Crystal	Space group	Case	Theory	Remark	Result	lab value
Al2PtSr	No. 166	V(Sr)^0 defect, 32-atom supercell, referenced to the pure elements	PBEsol	-	defect formation energy 2.2 eV	-
MnCoSb	Fm-3m	Ga substituting for Sb (site 1 of 2), 1 in 8	PBEsol+DMFT	-	largest lasting moment of a d shell in the paramagnet 3.738 μB; largest instantaneous moment of a d shell 3.849 μB	-
(11-20)-oriented ZnCuPt2Sc4 surface	No. 166	11.5 Å thick	HSE06	-	work function 3.7 eV	-
wurtzite CdSe	No. 186	W(Cd) defect, 1/18 substitution	DD-r²SCANH	doubtful	net spin moment of the cell 2 μB; largest spin moment on one atom 1.524 μB	-
Sc3Y4	No. 139	-	vdW-DF	-	density of states within about 0.2 eV of the Fermi level 1.645 states/eV per atom	-
ordered InSe0.5S0.5	No. 44	-	r²SCAN+rVV10	doubtful: it includes the strain energy of another functional's geometry	energy of formation -0.7 eV per atom	-
InSiTe3	No. 162	-	HSE06+D3(BJ)	-	calculated widest gap near the Fermi level 1.109 eV; calculated gap between filled and empty levels 1.109 eV	-
(001)-oriented Pd4CaP2 surface	No. 136	3.7 Å thick	r²SCAN+D3(BJ)	-	work function 3.9 eV	-
K2S2O5	No. 11	-	SevenNet-l3i5 (machine-learned potential)	-	volume 19 Å³ per atom	volume 17.50 Å³/atom (diffraction)
SnPb5S4Se2	No. 164	-	SOGGA	doubtful: it includes the strain energy of another functional's geometry	energy of formation -0.5 eV per atom	-
Ti3Pb2SrO9	No. 6	Zr(Ti) defect (site 2 of 3), 1/6 substitution	PBEsol	doubtful: the cell isn't fully relaxed	substitution energy -0.6 eV	-
ScRbF2Cl2	No. 123	V(Rb)^0 defect, 24-atom supercell, referenced to the pure elements	MACE-MPA-0+D3(BJ) (machine-learned potential)	-	defect formation energy 4.1 eV	-